Simulation summary

Calculations on Ag$_{2}$PbSnCl$_{6}$ in R3, No. 146 with GGA-PBEsol yield a calculated bandgap of 2.63 eV.
Calculations on α-boron with B3LYP yield a calculated bandgap of 2.78 eV. As measured, B (phase not stated) has a band gap of 1.55 eV (298 K).
With PBEsol+DMFT, we obtain for FeSi (iron monosilicide) in R$\bar{3}$m, No. 166 a calculated bandgap of 0.00 eV. In the lab, FeSi (ε, B20, P213) shows a band gap of 0.06 eV.
With HSE12s, we obtain for Pt$_{3}$TeS$_{2}$Se$_{3}$ in Cm, No. 8 (uniaxially strained by -3% along [010]) a calculated bandgap of 0.31 eV.
Calculations on WAlO$_{4}$ in Cmmm, No. 65 with HISS yield a calculated bandgap of 0.00 eV.
Calculations on InAl$_{4}$BP$_{6}$ in P3m1, No. 156 with HSEsol+SOC yield a calculated bandgap of 0.97 eV.
With GAM, we obtain for YAlO3 in P3m1 a calculated bandgap of 2.65 eV.
With AK13, we obtain for MgPbSn$_{2}$Te$_{4}$ in P2/m, No. 10 (+4.5% biaxial strain in (001), no Poisson relaxation) a calculated bandgap of 0.62 eV.
With HSE, we obtain for TiMoSTe$_{3}$ in Cm, No. 8 a calculated bandgap of 0.38 eV.
With DFT-LDA, we obtain for Zr$_{2}$NbMoC$_{3}$ in R3m, No. 160 (at the lattice parameters of Ta$_{2}$NbMoC$_{3}$) a calculated bandgap of 0.00 eV.
Calculations on SiO$_{2}$ (silicon dioxide) in C2, No. 5 (biaxial ε$_{∥}$ = -2.4%, (010) plane) with DFT-LDA yield a calculated bandgap of 6.01 eV. In the lab, unstrained SiO2 (phase not stated) shows a band gap of 9.0 eV (300 K).
With HSE12s+SOC, we obtain for ZrRu3O8 in Immm (remark: doubtful) a calculated bandgap of 0.62 eV.
Calculations on VNi$_{2}$Zn in P4/mmm, No. 123 with HSE yield a calculated bandgap of 0.00 eV.
With vdW-DF3-opt1, we obtain for brookite (titania) (uniaxially strained by +1.6% along [001]) a calculated bandgap of 2.37 eV. Experimentally, unstrained TiO2 (brookite, Pbca) has a band gap of 3.0 eV.
Calculations on InAl3N4 in P3m1 (+2.4% biaxial strain in the (0001) plane) with GGA-PBEsol yield a calculated bandgap of 1.53 eV.
With B3PW91, we obtain for SrCaAgBi in F$\bar{4}$3m, No. 216 (remark: doubtful) a calculated bandgap of 0.58 eV.
With revTPSS, we obtain for BeO (beryllia) in P6$_{3}$/m, No. 176 a calculated bandgap of 6.63 eV. Experiment gives BeO (wurtzite, P63mc) a band gap of 10.6 eV.
With v2-sregTM, we obtain for InAl$_{3}$N$_{2}$As$_{2}$ in Cm, No. 8 (at the lattice parameters of GaAl$_{3}$N$_{2}$As$_{2}$) a calculated bandgap of 0.00 eV.
Calculations on BaSiF$_{6}$ (barium silicofluoride) in R$\bar{3}$m, No. 166 (uniaxially strained by +1% along [0001]) with HSE yield a calculated bandgap of 9.99 eV.
With HSE, we obtain for GeInF$_{5}$ in C2/c, No. 15 (at the lattice parameters of GeBiF$_{5}$) a calculated bandgap of 4.39 eV.
Calculations on Hf$_{2}$WPd in P4/mmm, No. 123 (uniaxially strained by +4.5% along [110]) with HSE yield a calculated bandgap of 0.00 eV.
Calculations on Ag$_{2}$HgGeSe$_{2}$Te$_{2}$ in Fmm2, No. 42 (uniaxially strained by -1.5% along [100]) with sX-LDA yield a calculated bandgap of 0.00 eV.
With GGA-PBEsol, we obtain for BaSrAl4S4Se4 in C222 (at 6 GPa) a calculated bandgap of 3.08 eV.
Calculations on CdSn$_{2}$I$_{6}$ in C2/m, No. 12 with HSE yield a calculated bandgap of 2.15 eV.